Ga3AuCa3 in C2/m, 197Au Mössbauer spectrum by r2SCAN => Au quadrupole splitting 2.06 mm/s, principal component of the electric field gradient at the gold site 19.4 ×10²¹ V/m², asymmetry parameter η of the Au EFG tensor 0.05
GaBaF5 in P2_12_12_1, barium self-interstitial, defect formation energy minimized over growth conditions by r2SCAN with HSE06 band edges (remark: further charges may be stable) => formation energy (E_F = E_g/2) 2.35 eV
IrBa2NSe in P4/mmm by r2SCAN+rVV10 => modulus of the iridium nuclear quadrupole coupling e²Qq/h 1207 MHz, highest-frequency Ir NQR line 604 MHz
CaIrB2O6 in R-3 by r2SCAN => O c-axis RMS displacement at 298 K 0.097 Å, r.m.s. amplitude of thermal vibration of O transverse to the c-axis at T = 298 K 0.076 Å
Ga2InN3 in Cmc2_1 by r2SCAN => powder SHG coefficient 1.65 pm/V
SnCsPS4 in Pnma, holes by r2SCAN + spin-orbit coupling => maximum power factor divided by relaxation time at 300 K 13 ×10¹⁰ W/(m K² s), maximum power factor divided by relaxation time at 600 K 19 ×10¹⁰ W/(m K² s), maximum power factor divided by relaxation time at 900 K 24 ×10¹⁰ W/(m K² s)
FeMnB in Pnma by r2SCAN + spin-orbit coupling => magnetocrystalline anisotropy coefficient 0.077 MJ/m³, magnetocrystalline energy 0.0069 meV per magnetic atom, anisotropy field 0.10 T, magnetic hardness parameter 0.17, upper bound on (BH)_max 146 kJ/m³
ZrCdRbF7 in Cmcm, electrons by r2SCAN + spin-orbit coupling => Seebeck coefficient at 300 K and a carrier concentration of 1e+21 cm⁻³ -1 uV/K
SrBa5O6 in C2/m, lanthanum-for-barium substitution, 4g (0, 0.34, 0), in the defect's most favourable growth limit by r2SCAN with HSE06 band edges (remark: further charges may be stable) => formation energy (E_F = E_g/2) -1.64 eV
Pt2Rh2Ni5 in C2/m by r2SCAN + spin-orbit coupling => magnetocrystalline anisotropy coefficient 0.13 MJ/m³, magnetocrystalline energy 0.013 meV per magnetic atom
CuCdCl4·4H2O in P-1 by r2SCAN+rVV10 => root-mean-square displacement of chlorine atoms along a at 298 K 0.137 Å, b-axis RMS displacement of Cl at 298 K 0.158 Å, Cl c-axis RMS displacement at 298 K 0.135 Å
Ba2GeP2 in P21/c by r2SCAN + spin-orbit coupling (remark: The undoped crystal's own electrons and holes change the coefficient by 10 μV/K or more up to 10¹⁸ per cm³ at 600 K and up to 10¹⁹ at 900 K, and the second set's often at heavier doping and lower temperature too. Those values, of which some even have their sign reversed, hang on the gap, and on giving electrons and holes the same relaxation time. r2SCAN usually makes a gap too narrow. HSE06 gives these bands a gap of 0.94 eV) => intrinsic σ/τ along the most conductive axis at 300 K 6.1e-06 ×10¹⁸ per Ω m s, intrinsic conductivity per relaxation time σ/τ at 300 K along the second most conductive axis 3.6e-06 ×10¹⁸ per Ω m s
Se0.72Sb0.21In0.07 glass by r2SCAN => low-frequency dielectric constant 16.970
Pt2Pd5 in C2/m by r2SCAN => principal component of the electric field gradient at the platinum site -0.57 ×10²¹ V/m², asymmetry parameter η of the Pt EFG tensor 0.03
WAg2O4 in Pnn2, r2SCAN-optimized structure by evGW0 => calculated band-gap energy 3.52 eV [expt.: optical gap 3.22 eV (at an unstated temperature, on a commercial sample)]
BaPt2Au4 in I4/mmm by r2SCAN => principal component of the electric field gradient at the barium site 0.33 ×10²¹ V/m², modulus of the barium nuclear quadrupole coupling e²Qq/h 1.91 MHz, highest-frequency Ba NQR line 0.954 MHz, principal component of the electric field gradient at the platinum site -11.8 ×10²¹ V/m², asymmetry parameter η of the Pt EFG tensor 0.00